We ran PBEsol on Zn4CuCaBaGe3 (space group #115) (-3% biaxial strain in the (001) plane) and found that its average volume per atom is 18.6 Å3/atom.

When PtCoRuV (space group #47) is calculated with r2SCAN, the average volume per atom is 12.8 Å3/atom.

When Pb4CaS5 (space group #87) is calculated with HSE06, the average volume per atom is 26.0 Å3/atom.

When Sb3Al5PAs7 (space group #6) is calculated with PBEsol, the average volume per atom is 24.7 Å3/atom.

We ran PBEsol on AlPtSr2 (space group #160) and found that its average volume per atom is 32.8 Å3/atom.

We ran PBEsol on AuCu2GaS4 (space group I-42m) (+1% biaxial strain in the (001) plane) and found that its average volume per atom is 19.1 Å3/atom.

We ran N12 on WPO4 (space group #63) (at 15 GPa) (remark: doubtful: the cells may be in different spin or electronic states, so their differences needn't come from the stated change) and found that its average volume per atom is 9.8 Å3/atom.

We ran MACE-MPA-0 (machine-learned potential) on In2PbMo2O8 (space group R-3m) and found that its average volume per atom is 19.8 Å3/atom.

We ran HSE06 on CaCsSbCl6 (space group #149) and found that its average volume per atom is 37.3 Å3/atom.

We ran r2SCAN+D3(BJ) on CO2 (carbon dioxide) (space group #60) (remark: doubtful: two programs disagree under rVV10) and found that its average volume per atom is 14.3 Å3/atom. Measurements on CO2 (Pa-3) find a volume of 14.82 Å³/atom (150 K, diffraction).

We ran rev-vdW-DF2 on NbHf2S5Te (space group #8) (-1% uniaxial strain along [100]) and found that its average volume per atom is 22.2 Å3/atom.

We ran SevenNet-0 (machine-learned potential) on Cu2BaO3 (space group #65) (-0.5% biaxial strain in the (001) plane) and found that its average volume per atom is 15.4 Å3/atom.

When Sc2TiO (space group P63/mmc) is calculated with SevenNet-l3i5 (machine-learned potential), the average volume per atom is 16.0 Å3/atom.

We ran SevenNet-l3i5 (machine-learned potential) on PbCu2AgSe4 (space group #121) and found that its average volume per atom is 25.3 Å3/atom.

We ran r2SCAN+D3(BJ) on SbSe (space group #44) (-3% biaxial strain in the (010) plane) and found that its average volume per atom is 27.6 Å3/atom.

When Ga4Al2PSb5 (space group P3m1) (+2.25% uniaxial strain along [1-100]) is calculated with vdW-DF2, the average volume per atom is 31.2 Å3/atom.

When ideal β-cristobalite silica (+3% uniaxial strain along [111]) is calculated with MACE-MPA-0 (machine-learned potential), the average volume per atom is 17.5 Å3/atom. In the lab, unstrained SiO2 (Fd-3m) shows a volume of 15.04 Å³/atom (diffraction).

We ran PBEsol on ordered In0.5Ga0.5Te (space group #23) and found that its average volume per atom is 28.4 Å3/atom.

We ran PET-OMat-S (machine-learned potential) on Nb7Ta4 (space group #2) (at 3 GPa) and found that its average volume per atom is 18.0 Å3/atom.

When ZrSnO3 (space group #38) (+1% biaxial strain in the (010) plane) is calculated with HSE06, the average volume per atom is 14.6 Å3/atom.

We ran r2SCAN on LaPtPd2Ga2 (space group Cmmm) (-2.4% biaxial strain in the (010) plane) and found that its average volume per atom is 17.8 Å3/atom.

We ran r2SCAN on TlPS3 (space group Immm) and found that its average volume per atom is 25.5 Å3/atom. In experiments on TlPS3 (Immm), the volume is 24.65 Å³/atom (diffraction).

We ran SevenNet-l3i5 (machine-learned potential) on ordered ZrTe0.5Se0.5 (space group #187) and found that its average volume per atom is 22.2 Å3/atom.

When C22F14 (perfluoropentacene) (space group #14) is calculated with HSE06+D3, the average volume per atom is 11.2 Å3/atom. As measured, it has a volume of 11.07 Å³/atom (173 K, diffraction).

We ran HSE06 on CaBaSbH (space group #186) and found that its average volume per atom is 32.8 Å3/atom.

We ran PBEsol on ZnAu3Y4 (space group #123) (-3% biaxial strain in the (001) plane) and found that its average volume per atom is 21.7 Å3/atom.

We ran PBEsol on Al3Y2Si2 (space group #12) (-1.2% biaxial strain in the (100) plane) and found that its average volume per atom is 18.3 Å3/atom. Experimentally, unstrained Al3Y2Si2 (C2/m) has a volume of 19.11 Å³/atom (293 K, diffraction).

We ran HSE06+D3 on C14F8S2 (space group #14) and found that its average volume per atom is 13.4 Å3/atom.

When fergusonite lutetium niobate is calculated with optB86b-vdW, the average volume per atom is 11.9 Å3/atom.

We ran LDA on Pb2GaFe5 (space group #139) and found that its average volume per atom is 14.2 Å3/atom.

We ran PET-OMat-S (machine-learned potential) on Hf2WCo3AlGe2 (space group Pm) and found that its average volume per atom is 14.7 Å3/atom.

When Hf6CO2 (space group #162) is calculated with HSE06, the average volume per atom is 15.6 Å3/atom.